With GGA-PBE, we obtain for the (100) surface of Ga3P2As in I-4m2 (3.9 Å film) a CBM depth below vacuum of 3.50 eV.
Calculations on a sheet of MgCdHg2Br8 with PBEsol+D3(BJ) yield a CBM depth below vacuum of 4.38 eV.
Measurements on Rb3Sb (cubic) find an electron affinity of 1.2 eV (p-type). Calculations on a (0001) slab of Na3As-type Rb3Sb (16.7 Å thick film) with HSE06@PBE yield a CBM depth below vacuum of 1.73 eV.
Calculations on a (11-20) slab of RbO3Cl in R3m (9.1 Å thick film) with GGA-PBEsol yield a CBM depth below vacuum of 1.71 eV.
Calculations on a (010) slab of hydrophilite (CaCl2) (6.5 Å thick film) with HSE06@PBE yield a CBM depth below vacuum of 2.07 eV.
Calculations on a (0001) slab of rhombohedral YOF (12.5 Å thick film) with DFT-LDA yield a CBM depth below vacuum of 2.13 eV.
Calculations on a two-dimensional structure of Sb2Se3 with HSE06@PBE yield a CBM depth below vacuum of 4.23 eV.
Calculations on the (010) surface of InGa2P3 in Imm2 (11.8 Å film) with HSE06@PBE (remark: doubtful: the k-points may have missed a band edge, or a crossing of bands) yield a CBM depth below vacuum of 4.15 eV.
With GGA-PBEsol, we obtain for a (11-20) slab of AlIn2Sb2As in P3m1 (8.9 Å thick film) a CBM depth below vacuum of 3.98 eV.
Experiment gives the (110) surface of ZnS (F-43m) an electron affinity of 3.8 eV ((110) face, photoemission ionisation energy minus band gap). Calculations on a (110) slab of zinc blende ZnS (17.0 Å thick film) with DFT-LDA yield a CBM depth below vacuum of 3.91 eV.
With GGA-PBE, we obtain for a (110) slab of 3C-SiC (film thickness: 12.3 Å, termination: H) a CBM depth below vacuum of 3.26 eV.
Calculations on a (100) slab of CdKSb in P4/nmm (11.9 Å thick film) with r2SCAN+D4 yield a CBM depth below vacuum of 2.96 eV.